Simulation summary

Compound  Symmetry  Functional  Formation enthalpy [eV per atom]  observed
Rb4Zr3Se14  C2/c  r2SCAN+rVV10  -1.2  -
In2TeSe2  Cm  PBE  -0.4  -
AlC2N3Te  Pmmn  r2SCAN+D4  0.0  -
PdBi  P6_3/mmc  r²SCAN  -0.3  -
YScC  R3m  r²SCAN  -0.5  -
Cs8Au3  Pm-3m  r²SCAN  -0.2  -
Ti2Be3Zn  R-3m  r²SCAN  -0.2  -
AcRu2Si2  I4/mmm  r²SCAN  -0.9  -
ordered In0.5Ga0.5Te  R3m  HSE06+D3  -0.4  -
LuMnFe2Be2  Cmmm  PBE  -0.1  -
LaTiTaO6  P312  r²SCAN  -3.5  -
LiYRh4H  F-43m  PBEsol  -0.3  -
BaGaGeH  P3m1  r²SCAN  -0.6  -
La2CeO4Se  P4/mmm  r²SCAN  -3.5  -
MoO3  Ima2  r2SCAN+rVV10  -2.1  MoO3 (molybdite, Pnma): formation enthalpy = -745.2 kJ/mol (298 K)
Ba5Ge3  I4/mcm  r²SCAN  -0.6  -
Ca3GeO  P-62c  r²SCAN  -1.7  -
ordered Mg3.5Cd0.5Ta2O9  P3  r2SCAN+rVV10  -3.0  -
Ba4Pt5Si3  R3  PBE  -0.9  -
wulfenite (PbMoO4)  I41/a  rev-vdW-DF2  -1.9  formation enthalpy = -1051.9 kJ/mol (wulfenite, 298.15 K)
LiMnB4  Immm  r²SCAN  -0.2  -
LuOCl  R-3m  r2SCAN+D4  -3.4  formation enthalpy = -976.9 kJ/mol (powder, average of published experimental values)
ScMgPd3  I4mm  r²SCAN  -0.7  -
CaMg2Ga2N4  C2/m  r²SCAN  -0.8  -